We ran r2SCAN on the (041) YNi4Si surface (Cmmm, no. 65) (NSP calculation) and found that its work function Φ is 3.92 eV.
When γ-Ni2SiO4 is calculated with B3LYP, the V/N is 9.5 Å3/atom. Measurements on it find a volume of 9.30 Å³/atom (293 K, diffraction).
We ran r2SCAN+rVV10 on MgZn2SnPN5 (P21, no. 4) and found that its V/N is 11.6 Å3/atom.
When Fe3AlB4 (Pmmm) is calculated with r2SCAN, the net magnetic moment μ is 0.64 Bohr magnetons per atom.
When La3Bi5O12 (I-43m, no. 217) is calculated with r2SCAN+U, the V/N is 18.3 Å3/atom.
We ran r2SCAN on ThPt2As (Pnma, no. 62) and found that its net magnetic moment μ is 0.00 Bohr magnetons per atom.
When CdSb2O6 (P2, no. 3) is calculated with r2SCAN+rVV10, the V/N is 12.2 Å3/atom.
We ran r2SCAN on the (010) AgZn23O24 surface (C2/m, no. 12) (remark: may be polar) and found that its specific surface energy is 0.78 J m-2.
When La7Ni17 (C2, no. 5) is calculated with r2SCAN, the V/N is 15.9 Å3/atom.
We ran derived from HSE06, and from the study of self-trapping (r2SCAN, with the carrier's self-interaction removed), with any spin-orbit correction on HfGeO4 (I41/amd) and found that its calculated self-trapped electron level above the VBM (any SOC correction included in the gap) is 3.91 eV.
When CoMn2Rh3O8 (R-3m) is calculated with r2SCAN, the shear modulus of elasticity is 57 GPa and the modulus of elasticity is 156 GPa.
When the (001) Ca2Pt surface (Pnma, no. 62) is calculated with r2SCAN, the work function Φ is 2.82 eV.
We ran r2SCAN on PbO (P4/nmm) and found that its bulk elastic modulus is 24 GPa. Experimentally, it has a bulk modulus of 23.1 GPa (powder, high-pressure X-ray diffraction).
We ran r2SCAN on Hf2GaSb3 (P-4m2, no. 115) and found that its net magnetic moment μ is 0.00 Bohr magnetons per atom.
When Zn8SbO9F3 (Imm2, no. 44) is calculated with HSE06, the E_form is -1.69 eV per atom.
When Ca2LaNi5 (P-3m1, no. 164) is calculated with r2SCAN+rVV10, the bulk elastic modulus is 55 GPa.
When Fe3Pt (Pm-3n) is calculated with BEEF-vdW, the net magnetic moment μ is 2.22 Bohr magnetons per atom. Experimentally, Fe3Pt (Cu3Au (L1_2) type, ordered, Pm-3m) has a saturation moment per atom of 2.2 μB (extrapolated to 0 K, magnetization).
We ran HSE06 on ScIn5GaAl5TeS17 (P1, no. 1) and found that its calculated band-gap energy is 2.95 eV.
When the (11-22) YCo4B surface (P6/mmm, no. 191) is calculated with r2SCAN, the specific surface energy is 2.10 J m-2.
When HgZnTe2 (P-4m2, no. 115) is calculated with HSE06, the calculated band-gap energy is 0.97 eV.
When Zn2TaN3 (Imm2, no. 44) is calculated with HSE06, the calculated minimum direct energy gap is 3.31 eV and the mass per unit volume is 7.74 g/cm3.
When the (100) RbCuZrS3 surface (P21/m, no. 11) is calculated with r2SCAN, the specific surface energy is 0.37 J m-2.
We ran r2SCAN+rVV10 on the (102) ZrCuSiAs-type LaZnAsO surface and found that its ionization energy is 3.79 eV.
We ran r2SCAN+rVV10 on BiCdO2Cl (I4mm) and found that its V/N is 17.6 Å3/atom. Measurements on BiCdO2Cl (P21/m) find a volume of 18.65 Å³/atom (293 K, diffraction).
We ran HSE06 on MgSeO4·2H2O (I-43d) and found that its calculated minimum direct energy gap is 6.09 eV.
We ran r2SCAN on the (010) SiB12C2 surface (Cm, no. 8) and found that its specific surface energy is 3.17 J m-2.
When H at an interstitial site (H(i)) in Ta7B2C6 (P63/mmc, no. 194) is calculated with r2SCAN, the binding energy for single-H insertion is -1.89 eV, the excess volume of the cell with one added H atom over the pristine cell is 2.8 Å³ and the change in total magnetic moment of the cell on adding one H atom is 0.00 μB.
When LiTl3Ag2Mg2Hg2S10 (C222, no. 21) is calculated with r2SCAN, the bulk elastic modulus is 51 GPa.
When 4H-SrMnO3 is calculated with r2SCAN+U, the maximum local magnetic moment is 2.51 μB, the volume magnetization μ0M is 0.00 T and the E(lowest non-FM order) − E(FM) is -71 meV per magnetic atom. In the lab, SrMnO3 (cubic perovskite, Pm-3m) shows an ordered moment of 2.6 μB (for Mn).
We ran PBEsol on Sc6Hf2Zr (Amm2, no. 38) and found that its bulk elastic modulus is 72 GPa.
When ZnSc(PO4)(SO4) (I-4m2, no. 119) is calculated with r2SCAN, the calculated band-gap energy is 5.08 eV.
We ran r2SCAN on the (110) orthorhombic perovskite CaZrO3 surface and found that its specific surface energy is 1.35 J m-2.